Simulation summary

niobium disulfide (NbS2), atomically thin sheet, in-plane uniaxial ε = +2%, ⊥ shortest lattice translation, other dimensions kept constant by DFT-r2SCAN (remark: without LO-TO splitting) -> highest zone-center phonon 396 cm-1
Na5NpO6 in C2/m, biaxial ε∥ = +0.75%, (100) plane by DFT-r2SCAN (remark: without LO-TO splitting) -> highest zone-center phonon 682 cm-1
Al6NiPtRh4 in C2/m by DFT-PBEsol (remark: without LO-TO splitting) -> highest zone-center phonon 357 cm-1
AgBa2LiP2 in P-6m2 by AM05 (remark: without LO-TO splitting) -> highest zone-center phonon 364 cm-1
CoCuIn in I4mm by DFT-HSE06 (remark: without LO-TO splitting) -> highest zone-center phonon 201 cm-1
C17H10N5O8Se4 in P-1 by r2SCAN+D3(BJ) (remark: without LO-TO splitting) -> highest zone-center phonon 3300 cm-1
B2O6PtSr in R-3 by DFT-PBEsol (remark: without LO-TO splitting) -> highest zone-center phonon 1259 cm-1
MnCo2PtNi4 in P4/mmm by DFT (LDA) (remark: without LO-TO splitting) -> highest zone-center phonon 291 cm-1
CoRuSi2Zr2 in C2/m by PET-OMat-S (machine-learned potential) (remark: without LO-TO splitting) -> highest zone-center phonon 387 cm-1
CrMoNi2Ti4 in P4/mmm by PET-OMat-S (machine-learned potential) (remark: without LO-TO splitting) -> highest zone-center phonon 279 cm-1
magnesium iron hydride (Mg2FeH6) in Fm-3m by BLYP (remark: without LO-TO splitting) -> highest zone-center phonon 1936 cm-1 [expt.: highest zone-centre phonon = 1873 cm⁻¹ (Raman and inelastic neutron scattering)]
Pt6Ti5W in Cmmm by DFT-PBEsol (remark: without LO-TO splitting) -> highest zone-center phonon 294 cm-1
B1 thallium chloride, biaxial ε∥ = -1%, (110) plane by DFT-PBEsol (remark: without LO-TO splitting) -> highest zone-center phonon 86 cm-1 [expt.: unstrained TlCl (Pm-3m): zone-centre TO phonon = 62.8 cm⁻¹ (infrared absorption maximum)]
Y3Sc3C2 in C2/m, C2/m order with 61% unlike pairs by SevenNet-l3i5 (machine-learned potential) (remark: without LO-TO splitting) -> highest zone-center phonon 524 cm-1
Cu5Pb in C2/m by PET-MAD-S 1.6 (machine-learned potential) (remark: without LO-TO splitting) -> highest zone-center phonon 209 cm-1
4H-germanium carbide, uniaxial ε_[0001] = -4.5%, ε⊥ = 0 by DFT-r2SCAN (remark: without LO-TO splitting) -> highest zone-center phonon 855 cm-1
Mo2W5 in R-3m by PET-MAD-S 1.6 (machine-learned potential) (remark: without LO-TO splitting) -> highest zone-center phonon 208 cm-1
Cu5In2 in Cccm by DFT-PBEsol (remark: without LO-TO splitting) -> highest zone-center phonon 234 cm-1
AlGa in R-3m, biaxial ε∥ = -1%, (0001) plane by DFT-PBEsol (remark: doubtful: the k-mesh, or the interpolation on it, may be too coarse; without LO-TO splitting) -> highest zone-center phonon 262 cm-1
As2Ca2CsK in P4mm by PET-OMat-S (machine-learned potential) (remark: without LO-TO splitting) -> highest zone-center phonon 210 cm-1
C2N2O6S2 in C2/c, at 1.5 GPa by rVV10 (remark: without LO-TO splitting) -> highest zone-center phonon 1630 cm-1
Ca2CrO3Cl in P4/nmm by PET-OMat-S+D3(BJ) (machine-learned potential) (remark: without LO-TO splitting) -> highest zone-center phonon 691 cm-1
Ag2MnO2Se2Sr2 in I4/mmm by MACE-MPA-0 (machine-learned potential) (remark: without LO-TO splitting) -> highest zone-center phonon 414 cm-1
CoGaSc3 in P63/mmc by MACE-MPA-0 (machine-learned potential) (remark: without LO-TO splitting) -> highest zone-center phonon 288 cm-1
AlAuC2V4 in P-6m2 by DFT-HSE06 (remark: without LO-TO splitting) -> highest zone-center phonon 714 cm-1
Cd3Mg3S3Se2Te in Cm by SevenNet-l3i5 (machine-learned potential) (remark: without LO-TO splitting) -> highest zone-center phonon 313 cm-1
BaGa2O6Sn in P4/mmm by MACE-MPA-0 (machine-learned potential) (remark: without LO-TO splitting) -> highest zone-center phonon 678 cm-1
CoGa2Hf in Cmcm by PET-OMat-S (machine-learned potential) (remark: without LO-TO splitting) -> highest zone-center phonon 252 cm-1
kotulskite (PdTe) in P63/mmc, +2.25% shear strain between [1-100] and [0001] by optB88-vdW (remark: without LO-TO splitting) -> highest zone-center phonon 156 cm-1
cesium tetrathioarsenate (Cs3AsS4) in I-43m by r2SCAN+D3(BJ)-ATM (remark: without LO-TO splitting) -> highest zone-center phonon 380 cm-1
AuCuZn2 in Pmmn, biaxial ε∥ = -1.6%, (001) plane by DFT-PBEsol (remark: without LO-TO splitting) -> highest zone-center phonon 216 cm-1
Al2LaO6Y in R32 by SevenNet-l3i5 (machine-learned potential) (remark: without LO-TO splitting) -> highest zone-center phonon 720 cm-1